Computed values

HSE06 run on UAu2 [No. 65] finished: density of states within about 0.4 eV of the Fermi energy = 0.604 states/eV per atom, max. atomic spin moment m_s = 2.516 μ_B [expt.: UAu2 (P6/mmm): ordered moment = 1 μB (for U, 2 K, magnetometry and neutron diffraction)]